Calculated properties

Hg5CdS6 [Pm], -2.25% biaxial strain parallel to (001) by GGA-PBE → atomic volume 26.1 Å3/atom
zinc-blende AlP [F-43m], -1.5% axial strain in the [001] direction by LAK → atomic volume 20.6 Å3/atom
EuNb2O6 [P4/mmm], -1% uniaxial strain along [001] by SevenNet-0 (machine-learned potential) → atomic volume 14.2 Å3/atom
ordered MgGe0.5Si0.5N2 [Pc], -0.75% axial strain in the [001] direction by SevenNet-l3i5 (machine-learned potential) → atomic volume 11.4 Å3/atom
ordered Cd0.5Zn0.5S0.25Se0.75 [Pm] by GGA-PBEsol → atomic volume 24.3 Å3/atom
Bi3Sb [Pm] by r²SCAN → atomic volume 35.7 Å3/atom
BaBF4I [F-43m] by GGA-PBE → atomic volume 19.9 Å3/atom
NbVO4 [I-4m2], +0.5% biaxial strain parallel to (100) by LDA → atomic volume 11.7 Å3/atom
ordered In0.5Ga0.5P0.75As0.25 [R3m], +3% axial strain in the [0001] direction by MACE-MPA-0 (machine-learned potential) → atomic volume 24.8 Å3/atom
GaCsO2 [Fd-3m], under 5 GPa by WC → atomic volume 18.6 Å3/atom
matlockite-type BaFCl [P4/nmm] by GGA-PBE → atomic volume 24.2 Å3/atom; vs lab value: volume 23.25 Å³/atom (diffraction)
SrGeO3 [R32], at 10 GPa by GGA-PBE → atomic volume 12.3 Å3/atom; vs lab value: SrGeO3 (C2/c) at ambient pressure: volume 15.91 Å³/atom (293 K, diffraction)
Mo2NbTa2C5 [I4/mmm] by GGA-PBE → atomic volume 10.9 Å3/atom
HfGe3O8 [Cmmm] by GGA-PBE → atomic volume 10.8 Å3/atom
LiNbO3-type SnZnO3 by GGA-PBE → atomic volume 11.9 Å3/atom
PbCdLi2 [Fm-3m] by r²SCAN → atomic volume 19.7 Å3/atom; vs lab value: volume 18.71 Å³/atom (diffraction)
ZrSrO3 [Amm2] by GGA-PBEsol → atomic volume 14.3 Å3/atom; vs lab value: ZrSrO3 (Pnma): volume 13.79 Å³/atom (diffraction)
In2CO [R-3m] by SevenNet-l3i5 (machine-learned potential) → atomic volume 14.0 Å3/atom
Pb3S2Se [I4/mmm], -0.5% biaxial strain in the (001) plane by GGA-PBEsol → atomic volume 26.4 Å3/atom
SnPbGeSi3N8 [Pm], -2% biaxial strain in the (001) plane by GGA-PBE → atomic volume 12.6 Å3/atom
B1 TaC by r²SCAN → atomic volume 11.1 Å3/atom; vs lab value: volume 11.04 Å³/atom (diffraction)
ordered Si0.5Ge0.25Sn0.25 [Cm], +0.5% axial strain in the [100] direction by MACE-MPA-0 (machine-learned potential) → atomic volume 24.3 Å3/atom
Au2Lu [I4/mmm] by GGA-PBEsol → atomic volume 19.3 Å3/atom
Ga2InSc3N6 [P3m1], -2.4% biaxial strain parallel to (0001) by PET-OMat-S+D3(BJ) (machine-learned potential) → atomic volume 10.5 Å3/atom
V2AgLiCs4O8 [Cm], -1.5% axial strain in the [100] direction by MACE-MPA-0 (machine-learned potential) → atomic volume 21.1 Å3/atom
VCuI2F [C2/m] by GGA-PBEsol → atomic volume 22.4 Å3/atom
AgW3 [P2/m], -2% axial strain in the [010] direction by PET-OMat-S (machine-learned potential) → atomic volume 16.4 Å3/atom
CuAgIr [Imm2], under 3 GPa by rSCAN → atomic volume 14.3 Å3/atom
Co3ZrB2 [P6/mmm] by PET-OMat-S (machine-learned potential) → atomic volume 10.3 Å3/atom; vs lab value: volume 10.39 Å³/atom (diffraction)
LiC [Immm], +2% biaxial strain parallel to (010) by GGA-PBE → atomic volume 12.4 Å3/atom; vs lab value: unstrained LiC (Immm): volume 11.99 Å³/atom (diffraction)
In2CuAg5 [Pm] by PBE+D3(BJ) → atomic volume 17.3 Å3/atom
1T-HfSe2 [P-3m1], at 1 GPa by LDA → atomic volume 22.8 Å3/atom